monoclinic Rb₂KTlBr₄ (rubidium potassium thallium bromide) [P2/m, monoclinic], neutral K on the Rb site (site 2 of 2), simulation box of 32 atoms | optB88-vdW | calculated widest gap near the Fermi level 3.674 eV | calculated gap between filled and empty levels 3.674 eV
Ga2BP3 [Cm], In substituting for B, 1 in 6 | HSE06 hybrid DFT | calculated widest gap near the Fermi level 1.735 eV | calculated gap between filled and empty levels 1.735 eV
Mg2PN3 [Cmc21], Mn substituting for Mg, 1 in 16 | HSE06 hybrid DFT | calculated widest gap near the Fermi level 4.356 eV | calculated gap between filled and empty levels 4.356 eV | net spin moment of the cell 5 μB | largest spin moment on one atom 4.224 μB [expt.: undoped Mg2PN3 (Cmc21): band gap = 5.0 eV (powder, diffuse reflectance)]
alpha-tungsten diphosphide, Ag-on-W substitution, with 6.25% silver | HSE06 hybrid DFT | density of states within about 0.4 eV of the Fermi level 0.208 states/eV per atom
cubic TaNbW₂ intermetallic [Fm-3m, cubic] | DFT (PBEsol) (remark: without LO-TO splitting) | highest zone-center phonon frequency 235 cm⁻¹
monoclinic Hf₂PdNiSi₄ (hafnium palladium nickel silicide) [Pm, monoclinic], neutral Ni on the Pd site, simulation box of 32 atoms | r2SCAN+rVV10 | density of states within about 0.4 eV of the Fermi level 0.448 states/eV per atom
tetragonal magnesium acetylide [P4₂/mnm, tetragonal], Hf-on-Mg substitution, sublattice concentration 1/16 | TPSS | calculated widest gap near the Fermi level 2.006 eV | calculated gap between filled and empty levels 0.157 eV
orthorhombic Cd₄ZnS₅ (cadmium zinc sulfide) [Imm2, orthorhombic] | Stillinger-Weber (force field) | lowest optical phonon at the zone centre (negative if imaginary) 74.95 cm⁻¹
Zr3TaN2 [Cmcm] | r2SCAN meta-GGA | lattice constant a 7.682 Å | lattice constant b 7.393 Å | lattice constant c 6.487 Å
tetragonal RhPtCu₄ intermetallic [P4/mmm, tetragonal], (110)-oriented surface, 7.7 Å slab | DFT (PBEsol) | work function 5.07 eV
wurtzite MgTe [P63mc], Hf substituting for Mg, 1 in 18 | r2SCAN meta-GGA | net spin moment of the cell 2 μB | largest spin moment on one atom 1.146 μB
trigonal ZrTi₃Zn₈ intermetallic [P3m1, trigonal] | HSE06 hybrid DFT | density of states within about 0.4 eV of the Fermi level 0.341 states/eV per atom | spin polarisation near the Fermi level -8.27 % | largest spin moment on one atom 1.541 μB